- BeNi (space group Pm-3m): r2SCAN+rVV10 E_form -0.46 eV atom⁻¹
- Ga4ScAl3O12 (space group P1): PBEsol E_form -2.54 eV atom⁻¹
- rhombohedral BiAlO3 (space group R3c, no. 161): PBEsol (remark: doubtful: it includes the strain energy of another functional's geometry) E_form -2.14 eV atom⁻¹
- Ni2AuSn (space group Fm-3m, no. 225): PBE (remark: doubtful: it includes the strain energy of another functional's geometry) E_form -0.01 eV atom⁻¹
- Ga6P2As3Sb (space group Cm, no. 8): PBE E_form -0.32 eV atom⁻¹
- MoSTe (space group R3m, no. 160): LDA (remark: doubtful: it includes the strain energy of another functional's geometry) E_form -0.60 eV atom⁻¹
- RbBaI3 (space group Pnma, no. 62): PBEsol E_form -1.89 eV atom⁻¹
- WHf3Se8 (space group Pmm2, no. 25): LDA (remark: doubtful: it includes the strain energy of another functional's geometry) E_form -0.95 eV atom⁻¹
- GaHg (space group P213, no. 198): LDA (remark: doubtful: it includes the strain energy of another functional's geometry) E_form 0.12 eV atom⁻¹
- PdSeS (space group P21/c): PET-OMAD-S (machine-learned potential) E_form -0.30 eV atom⁻¹
- SrInAl2Sb (space group P3m1, no. 156): PET-OMAD-S (machine-learned potential) E_form -0.20 eV atom⁻¹
- γ-TiAl (space group P4/mmm, no. 123): PBEsol E_form -0.41 eV atom⁻¹ [measured: formation enthalpy = -72.7 kJ/mol]